First-principles data

| Compound | Symmetry | System | experiment | Method | Remark | Result |
|---|---|---|---|---|---|---|
| Ga2SiS | I-42d, tetragonal | - | - | HISS | - | calculated widest gap near the Fermi level 2.320 eV; calculated gap between filled and empty levels 2.320 eV |
| In2SnBr2I2 | P-1, triclinic | - | - | HSE06 | - | calculated widest gap near the Fermi level 1.577 eV; calculated gap between filled and empty levels 1.577 eV |
| MgTe | F-43m | Sn substituting for Mg, 1 in 27 | undoped MgTe (F-43m): band gap 3.5 eV (quoted in the Experimental column of Table 1) | GW (G0W0 from r2SCAN) | - | calculated widest gap near the Fermi level 2.257 eV; calculated gap between filled and empty levels 2.257 eV |
| wurtzite MgSe | - | phosphorus-for-selenium substitution, site fraction 1/24 | undoped MgSe (zincblende, F-43m): band gap 4.0 eV | PBEsol | - | calculated widest gap near the Fermi level 1.981 eV; calculated gap between filled and empty levels 0.310 eV |
| ZnSi3O7 | Cc, monoclinic | boron-for-silicon substitution (site 2 of 3), site fraction 1/12 | - | r2SCAN+D3(BJ) | - | calculated widest gap near the Fermi level 5.096 eV; calculated gap between filled and empty levels 0.000 eV |
| Zn3AsBr2I | Pm, monoclinic | - | - | r2SCAN | - | calculated widest gap near the Fermi level 1.890 eV; calculated gap between filled and empty levels 1.890 eV |
| cubic CaSiO3 perovskite | - | lead-for-calcium substitution, 7.14% Pb-doped | - | HISS+SOC | - | calculated widest gap near the Fermi level 6.711 eV; calculated gap between filled and empty levels 6.711 eV |
| BaV2O6 | C2/m | neutral O vacancy (site 3 of 3), 27-atom cell | - | DD-r2SCANH | doubtful | calculated widest gap near the Fermi level 2.829 eV |
| Fr3K2AgSb2 | R-3m | Sn substituting for Sb, 1 in 8 | - | DD-r2SCANH | doubtful | calculated widest gap near the Fermi level 0.745 eV; calculated gap between filled and empty levels 0.745 eV |
| InGa4AsSb4 | Cm, monoclinic | - | - | HSE06 | - | calculated widest gap near the Fermi level 0.466 eV; calculated gap between filled and empty levels 0.466 eV |
| NbSi7N8O4 | P1, triclinic | distant dopant pair | - | BEEF-vdW | - | calculated widest gap near the Fermi level 2.406 eV; calculated gap between filled and empty levels 0.440 eV |
| Mn2HfWO8 | Cmmm | S substituting for O (next to 2 Mn and 1 W), 1 in 16 | - | B3LYP | not the ground state; doubtful | calculated widest gap near the Fermi level 2.379 eV; calculated gap between filled and empty levels 2.379 eV |